{"compound": "orthorhombic MgBeZn2Se4", "space_group": "#42", "method": "PBE0", "calculated band-gap energy [eV]": 3.8}
{"compound": "ZrGa3", "space_group": "I4/mmm", "method": "LDA (VWN)", "N(E) within ~0.2 eV of EF [states/eV per atom]": 0.284, "avg. Fermi velocity vF [10⁵ m/s]": 7.275}
{"compound": "tetragonal MnFe4Al3", "space_group": "#123", "method": "PET-OMat-S (machine-learned potential)", "V/N [A^3/atom]": 12}
{"compound": "trigonal Pt4Cu2Se3S3", "space_group": "#156", "method": "MACE-MPA-0 (machine-learned potential)", "V/N [A^3/atom]": 18}
{"compound": "tetragonal LiCuIn2Se4", "space_group": "#121", "method": "PBEsol", "V/N [A^3/atom]": 25}
{"compound": "monoclinic RbKO6", "space_group": "#12", "method": "MACE-MPA-0 (machine-learned potential)", "remark": "doubtful: it relaxed to a cell whose proportions differ from the given one's by over 8%", "V/N [A^3/atom]": 19}
{"compound": "orthorhombic ThTlCuSe3", "space_group": "#63", "method": "PBEsol", "median optical transition energy [eV]": 4.144}
{"compound": "trigonal Cd3Mg3S2Se4", "space_group": "#156", "system": "-1% uniaxial strain parallel to [11-20]", "method": "PBEsol", "calculated min. direct gap [eV]": 1.175}
{"compound": "cubic Rb2AgBiBr6", "space_group": "#225", "system": "-1% uniaxial strain parallel to [111]", "method": "PET-OMat-S (machine-learned potential)", "V/N [A^3/atom]": 37}
{"compound": "orthorhombic Y2ErZn6Al6", "space_group": "#69", "method": "HISS", "N(E) within ~0.4 eV of EF [states/eV per atom]": 0.209, "spin polarization near EF [%]": -0.08, "maximum site-projected spin moment [Bohr magnetons]": 3.039}
{"compound": "trigonal TaSn2SSe5", "space_group": "#156", "system": "-2.25% isotropic strain within the (0001) plane", "method": "r²SCAN+D3(BJ)", "N(E) within ~0.2 eV of EF [states/eV per atom]": 0.244, "strain energy [meV per atom]": 12.53, "average in-plane normal stress (+ tensile, − compressive) [GPa]": -3.788}
{"compound": "Bi-IV", "space_group": "#64", "method": "PBEsol", "V/N [A^3/atom]": 31, "expt.": "Bi (R-3m): volume 35.39 Å³/atom (diffraction)"}